First-principles data

- Mn<sub>3</sub>CoFe<sub>6</sub>Ni<sub>6</sub> (space group I4mm): MACE-MPA-0 (machine-learned potential) volume 11.6 Å³/atom
- Cd<sub>5</sub>S<sub>2</sub>Se<sub>2</sub>Te (space group P1), Cm-type order, 47% pairs of dissimilar atoms: MACE-MPA-0 (machine-learned potential) volume 23.9 Å³/atom
- Ca<sub>2</sub>Al<sub>3</sub>Ga<sub>5</sub> (space group P2): PBEsol volume 20.0 Å³/atom
- Ti<sub>5</sub>Co<sub>2</sub> (space group C2/c), -1% uniaxial strain parallel to [010]: PET-OMat-S (machine-learned potential) volume 15.5 Å³/atom
- SnGeSe2 (space group R-3m): r2SCAN volume 24.6 Å³/atom
- AuPd<sub>4</sub>In (space group Cmmm): OFR2 volume 15.8 Å³/atom
- RhCo3Ni2Ga6 (space group I4/mmm), +1.5% biaxial strain in the (110) plane: SevenNet-0 (machine-learned potential) volume 12.5 Å³/atom
- TaCoNi<sub>2</sub> (space group P4/mmm): r2SCAN volume 11.9 Å³/atom
- C<sub>10</sub>H<sub>6</sub>As<sub>4</sub>O<sub>4</sub> (space group Fmmm), -1.2% (001) biaxial strain: r2SCAN+D3(BJ) volume 14.4 Å³/atom
- Li<sub>2</sub>HCl (space group R-3m): vdW-DF-cx volume 13.3 Å³/atom
- Cu<sub>2</sub>HgGeSe<sub>2</sub>Te<sub>2</sub> (space group Amm2), +3.6% uniaxial strain parallel to [100]: r2SCAN volume 26.2 Å³/atom
- PdIn<sub>2</sub>Br<sub>4</sub>Cl<sub>2</sub> (space group I4/mmm), -1.5% uniaxial strain parallel to [001]: HSE06 volume 29.7 Å³/atom
- stannite Cu<sub>2</sub>HgGeS<sub>4</sub> (space group I-42m): LDA volume 18.9 Å³/atom; vs observed: volume = 19.84 Å³/atom (diffraction)
- Au<sub>8</sub>Zn<sub>2</sub>Mg (space group C2/m): HISS volume 16.9 Å³/atom
- Ba<sub>3</sub>CaAg<sub>4</sub>Se<sub>2</sub>Te<sub>2</sub>F<sub>4</sub> (space group I4mm): SCAN+rVV10 volume 22.3 Å³/atom
- GaAl<sub>2</sub>B<sub>2</sub>P<sub>4</sub>N (space group Imm2): PBEsol volume 14.6 Å³/atom
- Ti<sub>5</sub>Ge<sub>2</sub>Si<sub>3</sub> (space group P2/m), pressure: 4.5 GPa: r2SCAN volume 14.4 Å³/atom
- α-NiS (space group P63/mmc), -2.25% biaxial strain in the (0001) plane: PET-OMAD-S (machine-learned potential) volume 12.5 Å³/atom; vs observed: unstrained NiS (P63/mmc): volume = 13.71 Å³/atom (300 K, diffraction)
- TmZnSn (space group P6<sub>3</sub>/mmc): MACE-MPA-0 (machine-learned potential) volume 22.2 Å³/atom
- B19 TiAu (space group Pmma), at 7.5 GPa: EAM (force field) volume 17.0 Å³/atom; vs observed: TiAu (Pm-3m) at ambient pressure: volume = 17.23 Å³/atom (diffraction)
- Hf<sub>2</sub>Zr<sub>6</sub>ON (space group I4/mmm): SevenNet-l3i5 (machine-learned potential) volume 19.0 Å³/atom
- Mg<sub>2</sub>Hg<sub>2</sub>SSe<sub>3</sub> (space group R3m): PET-MAD-S 1.6 (machine-learned potential) volume 27.1 Å³/atom
- MgCoIrSn (space group F-43m), -1.5% (110) biaxial strain: MACE-MPA-0 (machine-learned potential) volume 15.1 Å³/atom
- Ga<sub>4</sub>NP<sub>3</sub> (space group P3m1), pressure: 12 GPa: r2SCAN volume 16.3 Å³/atom
- Ag<sub>2</sub>HgSnS<sub>3</sub>Se (space group Cm): MS0 volume 25.5 Å³/atom
- ZrTi<sub>5</sub>S<sub>8</sub> (space group Cmmm), +3% uniaxial strain parallel to [001]: MACE-MPA-0 (machine-learned potential) volume 17.1 Å³/atom
- Ba<sub>3</sub>Ge<sub>4</sub> (space group Immm), pressure: 3 GPa: r2SCAN volume 28.6 Å³/atom; vs observed: Ba3Ge4 (Cmmm) at ambient pressure: volume = 31.12 Å³/atom (diffraction)
- CoPt<sub>2</sub>Ni<sub>9</sub> (space group P4/mmm): EAM (force field) volume 11.3 Å³/atom
- Sc<sub>2</sub>AsSb (space group P4/mmm), P2/m-type order, 67% pairs of dissimilar atoms: MACE-MPA-0 (machine-learned potential) volume 23.3 Å³/atom
- Mg4IrNiIn2 (space group P-6m2): vdW-DF3-opt1 volume 18.6 Å³/atom
- MoNi<sub>7</sub> (space group P-6m2): LDA volume 10.6 Å³/atom
- cubic zinc peroxide, +1.5% uniaxial strain parallel to [111]: PBEsol volume 9.7 Å³/atom